orthorhombic Nb2Mo4RhPt (Pmmm, #47) by PET-OMat-S (machine-learned potential) -> Voigt–Reuss–Hill shear modulus 76.73 GPa, Hill Young's modulus E_H 207.1 GPa, Voigt-Reuss-Hill Poisson ratio ν_VRH 0.349, polycrystalline P-wave velocity 5.449 km/s, polycrystalline transverse sound velocity 2.623 km/s, Debye temperature from elastic wave velocities 347.4 K
monoclinic WMo2STe3Se2 (Cm, #8), -1.5% (001) biaxial strain by HSE06 hybrid DFT -> calculated bandgap 1.47 eV
tetragonal Cd4ZnS4Te (I-4m2, #119) by r2SCAN+D3(BJ)-ATM -> hole effective mass (harmonic mean over directions) 0.549 mₑ
monoclinic K3AlGa2Sb3H3 (Cm, #8) by r2SCAN+D4 -> one-third of the trace of the high-frequency dielectric tensor 7.069, orientationally averaged refractive index in the long-wavelength limit 2.659
monoclinic AlInGaBAs4 (Pm, #6), pressure: 1.5 GPa by r2SCAN meta-GGA -> volume 21.2 A^3/atom
CaC4Se4 (I41/amd) by RS-DDH -> calculated bandgap 1.86 eV
cubic LiIr2 (Fd-3m, #227) by rMS-RPBEl -> volume 15.8 A^3/atom
rhombohedral In5N2P2Sb (R3m, #160) by PET-OMat-S (machine-learned potential) -> volume 23.6 A^3/atom
orthorhombic Ti3N (Cmmm, #65), lattice parameters set to Ti3O values by HSE06 hybrid DFT -> calculated bandgap 0.00 eV
trigonal Ti2RuAl3 (P3m1, #156) by DFT (PBEsol) (remark: doubtful: the cell is unstable against strain in DFT) -> elastic stiffness c11 102.2 GPa, elastic stiffness c12 174.9 GPa, elastic stiffness c13 70.30 GPa, elastic stiffness c33 247.4 GPa, elastic stiffness c44 25.86 GPa
trigonal Ba3SrNb2O9 (P-3m1, #164) by HSE06 hybrid DFT -> volume 15.6 A^3/atom; vs experiment: Ba3SrNb2O9 (P63/mmc): volume = 16.33 Å³/atom (diffraction)
monoclinic CrPt2Ni2 (C2/m, #12), lattice parameters set to WPt2Ni2 values by r2SCAN meta-GGA -> mean NN distance 2.601 Å, ⟨d⟩ from the Cr site to its 12 NNs 2.666 Å